Calculated properties

| Formula | Symmetry | System | observed | Method | Remark | Result |
|---|---|---|---|---|---|---|
| K2NiS2O6 | R-3m | - | - | PBE+U | - | a 5.354 Å; c-axis length 18.62 Å |
| ordered CdS0.75Se0.25 | P3m1 | (0001) biaxial strain, ε = -1.5% | - | Stillinger-Weber (force field) | - | mean atomic volume 25.0 A^3/atom |
| RuPt2Te6 | C2/m | - | - | r2SCAN meta-GGA | - | N(E) within ~0.2 eV of E_F 0.414 states/eV per atom |
| TlFeHf2F11 | C2/m | - | - | r2SCAN meta-GGA | - | maximum site-projected spin moment 3.740 Bohr magnetons |
| ordered TlIn0.5Ga0.5Se2 | I-42m | - | - | DFT-LDA | - | ΔE_f -0.51 eV atom⁻¹ |
| K2Te | Fm-3m | - | - | WC | - | calculated E_g 2.18 eV |
| pyrite-type tin dioxide | Pa-3 | under an applied pressure of 6 GPa | SnO2 (P42/mnm) at ambient pressure: volume = 11.92 Å³/atom (diffraction) | DFT (PBE) | - | mean atomic volume 11.1 A^3/atom |
| CsAgO | Cmcm | lattice fixed to that of CsAuO | - | DFT (PBE) | - | calculated minimum direct band gap 1.413 eV |
| ZrSiC2 | P6_3mc | - | - | DFT (PBEsol) | - | calculated minimum direct band gap 0.638 eV |
| Mn2Fe3Ni7 | Fmmm | - | - | DFT (PBEsol) | - | a 4.963 Å; b-axis lattice constant 6.999 Å; c-axis length 15.00 Å; density ρ 8.776 g/cm^3; mean nearest-neighbour distance 2.464 Å; shortest center-to-vertex distance in the Mn coordination polyhedron 2.480 Å |
| SnPtS4 | P2/m | +2% biaxial strain in the (001) plane | - | GLLB-SC | - | hole conductivity effective mass (directional harmonic mean) 0.609 m_e |
| LaZrCoAu | Amm2 | - | - | DFT (PBEsol) | - | N(E) within ~0.2 eV of E_F 0.869 states/eV per atom; mean Fermi speed 3.297 10⁵ m/s |
| fluorite-type PtIn2 | - | - | volume = 21.48 Å³/atom (diffraction) | PET-OMat-S (machine-learned potential) | - | mean atomic volume 22.5 A^3/atom |
| lithium chromium oxide | C2/m | - | - | PBEsol+U | - | CBM effective mass 1.76 m_e |
| Sn2Si2CGe3 | R3m | -3% biaxial strain parallel to (0001), zero out-of-plane strain | - | DFT (PBEsol) | - | N(E) within ~0.2 eV of E_F 0.130 states/eV per atom; energy difference ΔE with respect to the unstrained lattice 23.93 meV per atom; mean in-plane stress σ_∥ (positive = tensile) -6.187 GPa |
| ordered Al0.5Ga0.5N | P3m1 | - | - | PBE+D3(BJ) | - | density ρ 3.425 g/cm^3; mean nearest-neighbour distance 1.824 Å; a 3.160 Å; c-axis length 20.98 Å; average of the 3 shortest interatomic distances from the Ga site 1.824 Å |
| ferroelectric sodium nitrite | - | (100) biaxial strain, ε = -2.4% | unstrained NaNO2 (Imm2): volume = 13.83 Å³/atom (diffraction) | DFT (PBEsol) | - | mean atomic volume 13.0 A^3/atom |
| Ba2LaFe3O9 | P-3m1 | - | - | PET-OMat-S (machine-learned potential) | - | mean atomic volume 12.7 A^3/atom |
| AlB2As3 | P3m1 | (0001) biaxial strain, ε = -0.8% | - | rVV10 | - | mean atomic volume 17.6 A^3/atom |
| SiGe5N8 | Pm | - | - | r2SCAN meta-GGA | - | calculated E_g 3.02 eV |
| WC-type MoN | P-6m2 | - | - | SCAN | - | N(E) within ~0.2 eV of E_F 0.523 states/eV per atom; mean Fermi speed 6.575 10⁵ m/s |
| MoPAs | Cm | uniaxial [100] strain of +0.8% | - | DFT (PBE) | - | mean atomic volume 16.2 A^3/atom |
| CaInAlO4 | R3m | - | - | DFT (PBE) | doubtful: it includes the strain energy of another functional's geometry | ΔE_f -2.34 eV atom⁻¹ |
| Fe3Co4Pt | Cmmm | - | - | EAM (force field) | doubtful: it relaxed to a cell whose proportions differ from the given one's by over 8% | wavenumber of the lowest-lying optical phonon at the Brillouin zone centre (negative if imaginary) 78.57 cm-1 |